Calculated properties

AlMgCa (P-62m, No. 189) was studied in DFT-LDA, where its volume per atom equals 24.2 A^3/atom. Hg2Cd3S5 (I-4m2, No. 119) was studied in DFT (PBEsol), where its volume per atom equals 25.0 A^3/atom. Within r2SCAN meta-GGA, HfSc2Au (P4/mmm) is found to have a volume per atom of 21.3 A^3/atom. Within SCAN, AlTi2C MAX phase (P63/mmc, No. 194) is found to have a volume per atom of 13.8 A^3/atom. 3C-OsBaO3 was studied in DFT (PBEsol), where its volume per atom equals 12.8 A^3/atom. Within HSE06 hybrid DFT, Sc6Ni3RhCo2 (Immm, No. 71) is found to have a volume per atom of 15.6 A^3/atom. Co4CuAgAl2 (Cmmm) was studied in DFT (PBEsol), where its volume per atom equals 12.0 A^3/atom. Within DFT-LDA, Mn2CaAs2 (P-3m1, No. 164) (remark: not the ground state) is found to have a volume per atom of 17.6 A^3/atom. TaWV2C4 (P2/m) was studied in r2SCAN meta-GGA, where its volume per atom equals 9.9 A^3/atom. Zn2Ti (P-3m1, No. 164) was studied in r2SCAN meta-GGA, where its volume per atom equals 14.7 A^3/atom. As measured, Zn2Ti (P63/mmc) has a volume of 15.19 Å³/atom (diffraction). Within DFT (PBEsol), ZnMgS2 (Pna21, No. 33) (+0.5% biaxial strain in the (001) plane) is found to have a volume per atom of 21.0 A^3/atom. CaO2 (Pna21) was studied in PET-OMat-S+D3(BJ) (machine-learned potential), where its volume per atom equals 12.5 A^3/atom. Within rMS-RPBEl, Mo3Nb (Fm-3m, No. 225) is found to have a volume per atom of 16.1 A^3/atom. Tl2YLaS4 (P2/m, No. 10) (+1.6% biaxial strain in the (001) plane) was studied in DFT (PBEsol), where its volume per atom equals 27.0 A^3/atom. Within MACE-MPA-0 (machine-learned potential), Zr2Cd (P63/mmc) is found to have a volume per atom of 22.2 A^3/atom. Mg2NiCu3 (R-3m) was studied in DFT (PBEsol), where its volume per atom equals 13.6 A^3/atom. Ni7Mn (Fm-3m, No. 225) was studied in DFT-LDA, where its volume per atom equals 10.2 A^3/atom. Within mBEEF, BiAgCs2Cl6 double perovskite (-2.4% biaxial strain in the (001) plane) is found to have a volume per atom of 32.2 A^3/atom. Experimentally, unstrained BiAgCs2Cl6 (Fm-3m) has a volume of 31.43 Å³/atom (293 K, diffraction). Within MACE-MPA-0 (machine-learned potential), CuNi2PdSc4 (R-3m, No. 166) (+1% biaxial strain in the (10-10) plane) is found to have a volume per atom of 17.1 A^3/atom. Zn2SnSeS3 (Cm) was studied in PBEsol+D3, where its volume per atom equals 22.0 A^3/atom. Within DFT (PBEsol), Ge2SO3 (P21, No. 4) is found to have a volume per atom of 17.2 A^3/atom. Within MACE-MPA-0 (machine-learned potential), Ga2Ti6O (Fm-3m, No. 225) is found to have a volume per atom of 15.1 A^3/atom. Within r2SCAN+rVV10, Pt2RuV (P4/mmm, No. 123) (remark: doubtful) is found to have a volume per atom of 14.1 A^3/atom. V2Ba2Se2OF2 (I4/mmm, No. 139) was studied in HSE06 hybrid DFT (remark: not the ground state), where its volume per atom equals 19.5 A^3/atom. Within r2SCAN+rVV10, V2B3 (Cmcm, No. 63) (+1% uniaxial strain along [100]) is found to have a volume per atom of 8.2 A^3/atom. Experiment gives unstrained V2B3 (Cmcm) a volume of 8.41 Å³/atom (diffraction). Within DFT-LDA, NiAs-type ScTe is found to have a volume per atom of 24.0 A^3/atom. SnGe4Pb (Imm2, No. 44) (at 3 GPa) was studied in r2SCAN meta-GGA, where its volume per atom equals 26.3 A^3/atom. Within DFT-LDA, AgMgRbTe2 (I-4m2, No. 119) is found to have a volume per atom of 29.2 A^3/atom. InHg2AgSe2S2 (Cm, No. 8) was studied in HISS, where its volume per atom equals 26.6 A^3/atom. Ta2GeP (Pc, No. 7) was studied in HISS+SOC, where its volume per atom equals 16.4 A^3/atom. B3As2Sb (Imm2, No. 44) was studied in DFT (PBEsol), where its volume per atom equals 14.9 A^3/atom. Within PET-OMAD-S (machine-learned potential), RbYS2 (P-3m1) is found to have a volume per atom of 26.7 A^3/atom. In experiments on RbYS2 (R-3m), the volume is 26.95 Å³/atom (302 K, diffraction).